YTaMo3W (R3m)
functional: MACE-MPA-0 (machine-learned potential)
G_VRH: 55.90 GPa
Young's modulus (Voigt–Reuss–Hill average): 152.1 GPa
highest phonon frequency at q = 0 for the cell used in the calculation: 196.3 1/cm
mixing enthalpy with respect to F4̄3m YTaW₄ and F4̄3m YTaMo₄: 2.038 meV per atom
Poisson's ratio ν_H in the Hill approximation: 0.360
longitudinal wave velocity of the polycrystalline aggregate: 4.785 km s⁻¹

Ru2CoNiAl4 (R-3m), Mo substituting for Ru, 1 in 8
functional: r2SCAN
average DOS within approximately ±0.4 eV of the Fermi level: 0.338 states/eV per atom

Al₈As₅In₂P₅ (Cm)
functional: r2SCAN
average distance d_avg from As to the 4 nearest atoms: 2.485 Å

ordered Sn₀.₂₅Ge₀.₇₅I₂ (R3̄m)
functional: rVV10
D_calc: 4.918 g/cm³
mean NN distance: 3.081 Å
a-axis lattice constant: 8.712 Å
lattice constant c: 20.84 Å
average distance d_avg from Ge to the 6 nearest atoms: 3.072 Å
average distance d_avg from Sn to the 6 nearest atoms: 3.192 Å

As₂Ga₃In₃Sb₄ (Cm)
functional: PBE
average distance d_avg from As to the 4 nearest atoms: 2.611 Å

K₂NbO₆Sb (Fm3̄m)
functional: SevenNet-0 (machine-learned potential)
ΔE_f: -2.03 eV per atom

ordered Sn₀.₂₅Si₀.₇₅ (P3m1), Bi incorporated on the Sn sublattice (Bi_Sn), 1 in 9
functional: r2SCAN
substitution energy E_sub: 1.12 eV

CHfN₂Ti₂ (I4/mmm), (110) slab, 4.4 Å film
functional: RPBE
WF: 2.40 eV

tetrataenite (FeNi), (110) slab, 10.5 Å film
functional: PBE
remark: doubtful: it includes the strain energy of another functional's geometry
surface formation energy: 2.37 J/m2

Al2PAs (R3m), (11-20) surface, 3.9 Å film
functional: PBE
remark: doubtful: it includes the strain energy of another functional's geometry
surface formation energy: 0.65 J/m2

pilsenite (Bi₄Te₃) (R3̄m), (112̄0) slab, 8.9 Å film
functional: PBE
mean NN distance: 2.990 Å
slab thickness between the outermost nuclei: 6.665 Å
minimum nearest-neighbour distance: 2.882 Å

MnP-type ZrTe (Pnma)
functional: PET-OMat-S (machine-learned potential)
volume per atom: 24.7 Å^3/atom
measured: volume = 24.20 Å³/atom (293 K, diffraction)

PbS₂Zn (R3m)
functional: HSE06@PBE
computed min. direct gap: 2.339 eV

Ti2CN (P-3m1), (10-10) surface, 7.8 Å film
functional: PBE
average DOS within approximately ±0.2 eV of the Fermi level: 0.669 states/eV per atom

MgZn4O5 (C2/m), (100) surface, 4.3 Å film
functional: LDA
VBM depth below vacuum: 5.24 eV

face-centered cubic Ag, (001) slab, 10.3 Å film
functional: r2SCAN
average DOS within approximately ±0.2 eV of the Fermi level: 0.245 states/eV per atom